Formula, Symmetry, Case, Functional, Result, measured
Pt2CuZn, Pmmm, -, HSE06, density of states within about 0.2 eV of the Fermi energy 0.263 states/eV per atom; average Fermi velocity 9.433 10⁵ m/s; Hill shear modulus 62.74 GPa; E_VRH 169.6 GPa; Poisson's ratio (Hill) 0.352; polycrystalline P-wave velocity 4.211 km/s, -
LiO (lithium oxide), "P-62m, No. 189", -, EV93, computed Eg^dir 3.158 eV, "LiO (P63/mmc): optical gap = 3.0 eV (powder, 295 K, UV/Vis diffuse reflectance)"
Sr4GeS5, "I4, No. 79", at 4 gigapascals, HSE06, computed Eg^dir 3.311 eV, -
Sc3InY2N6 (scandium indium yttrium nitride), "P3m1, No. 156", -, r2SCAN, conduction-band effective mass 0.37 m_0, -